[DFT-HSE06] CuAgZn4Al2Se8 [Cm]: computed band gap = 1.19 eV
[r2SCAN+D3(BJ)] MgCuAs [P3m1], (11-20) surface, 8.2 Å film: computed band gap = 0.29 eV
[DFT-HSE06] Nb2MoGe6 [C222]: computed band gap = 0.00 eV
[DFT-r2SCAN] cubic francium astatide [Pm-3m], (110) surface, 13.2 Å film: computed band gap = 3.04 eV
[DFT-r2SCAN] tetragonal Ta5WCo4 [P4/mmm]: computed band gap = 0.00 eV
[DFT-HSE06] tetragonal CaPd4Ge2 [P42/mnm], (001) surface, 5.8 Å film: computed band gap = 0.00 eV
[DFT-HSE06] rhombohedral CrAlF6 [R-3], (11-20) surface, 5.0 Å film: computed band gap = 4.33 eV
[DFT-HSE06] monoclinic Co2Pd2Ni5 [C2/m], (100) surface, 20.5 Å film: computed band gap = 0.00 eV
[PBEsol+DMFT] CoAuIn [Imma]: computed band gap = 0.00 eV
[DFT-r2SCAN] orthorhombic silver gallium disulfide [Pmn21], (100) surface, 7.8 Å film: computed band gap = 1.92 eV; vs expt.: bulk AgGaS2 (I-42d): band gap = 2.73 eV
[DFT-r2SCAN] rhombohedral BaCa6 [R-3]: computed band gap = 0.00 eV
[r2SCAN+rVV10] tetragonal RuIrO4 [I41md], (110) surface, 6.7 Å film: computed band gap = 0.00 eV